Simulation summary

Crystal, Symmetry, Case, Method, Remark, Result, measured
monoclinic AgAuO2, "P2/m, monoclinic", 1 + 1 superlattice, r²SCAN+D3(BJ), -, median optical transition energy 1.717 eV, -
tetragonal BaSr2Mg, "P4mm, tetragonal", -, GGA-PBEsol, -, computed bandgap energy 0.00 eV, -
tetragonal BaMg2AuCd, "I4mm, tetragonal", -, r²SCAN, -, mass per unit volume 6.037 g/cc; average nearest-neighbor distance 2.980 angstrom; a 4.623 angstrom; lattice constant c 12.75 angstrom; average distance between Cd and its 5 nearest neighbours 2.966 angstrom, -
hexagonal Ni2B, "P63/mmc, hexagonal", -, HSE06, -, computed bandgap energy 0.00 eV, "Ni2B (I4/mcm): band gap = 0 eV (metallic, no gap)"
tetragonal Zn4S2SeTe, "I-4, tetragonal", -, BLYP, doubtful: it includes the strain energy of another functional's geometry, E_f -0.72 eV atom⁻¹, -
orthorhombic LaPdGa2Ge, "Imm2, orthorhombic", -, r²SCAN, -, E_f -0.78 eV atom⁻¹, -
ZrTaV4, F-43m, 1 + 1 superlattice, GGA-PBEsol, -, compression modulus 179 GPa, -
Sb2SSe2, -, "sheet, two layers, turned 180°, Se over Se", HSE03, -, electron affinity (EA) 4.78 eV, -
tetragonal NiAgIn4, "P4/mbm, tetragonal", 2 + 2 superlattice, vdW-DF3-opt1, -, cell volume per atom 20.1 Å³/atom, -
tetragonal AuCu2S2, "I4/mmm, tetragonal", -, PET-OMat-S (machine-learned potential), -, E_f -0.06 eV atom⁻¹, -
orthorhombic IrCd4, "Ccce, orthorhombic", -, r²SCAN, -, electronic DOS in a window of about ±0.4 eV centered on the Fermi energy 0.420 states/eV per atom, -
AgGa3AsPSe2, Pmm2, 1 + 1 superlattice, HSE06, -, computed bandgap energy 1.28 eV, -
cubic ReSSe, "F-43m, cubic", -, r²SCAN, -, cell volume per atom 19.0 Å³/atom, -
trigonal MgZnPd6Cu4, "P-3m1, trigonal", 1 + 1 superlattice, LAK, -, electronic DOS in a window of about ±0.4 eV centered on the Fermi energy 0.215 states/eV per atom, -
tetragonal Mn2FeIr2CoGa2, "P-4m2, tetragonal", -, LDA, -, computed bandgap energy 0.00 eV, -
tetragonal Ir2Ni4Al2C, "P4/mmm, tetragonal", -, SCAN+rVV10, -, E_f -0.41 eV atom⁻¹, -
orthorhombic ZrO2, "Pnma, orthorhombic", -, HSE06, -, cell volume per atom 14.4 Å³/atom, "ZrO2 (P21/c): volume = 11.73 Å³/atom (298 K, diffraction)"
orthorhombic AgCuZrS3, "Cmcm, orthorhombic", -, PET-OMAD-S (machine-learned potential), -, maximum zone-centre phonon frequency ω_max of the modelled cell 320.1 cm-1, -
MgCo2Zn3Sn2, P3m1, -, AM05, -, electronic DOS in a window of about ±0.4 eV centered on the Fermi energy 0.487 states/eV per atom, -
hexagonal TaTe2, "P-6m2, hexagonal", -, r²SCAN+D3(BJ)-ATM, -, electronic DOS in a window of about ±0.4 eV centered on the Fermi energy 0.693 states/eV per atom, -
HfTiCo2B6, C2/m, 2 + 2 superlattice, GGA-PBEsol, -, E_f -0.78 eV atom⁻¹, -
RbTlK2Cd2O4, P4mm, 2 + 2 superlattice, SevenNet-l3i5+D3(BJ) (machine-learned potential), -, E_f -1.00 eV atom⁻¹, -
C15 TaV2, "Fd-3m, cubic", -, PET-MAD-S 1.6 (machine-learned potential), -, G_VRH 78.61 GPa; Hill-averaged Young's modulus 204.5 GPa; elastic stiffness coefficient c11 293.1 GPa; elastic stiffness coefficient c12 110.1 GPa; elastic stiffness coefficient c44 71.02 GPa; νH 0.301, "shear modulus = 47.8 GPa (10 K, resonant ultrasound spectroscopy), Poisson's ratio = 0.375 (300 K, resonant ultrasound spectroscopy); TaV2 (alloy, Im-3m): Young's modulus = 143.8 GPa (295 K, resonant ultrasound spectroscopy)"
orthorhombic NiGe, Pnma, -, GGA-PBEsol, -, cell volume per atom 13.1 Å³/atom, volume = 13.40 Å³/atom (diffraction)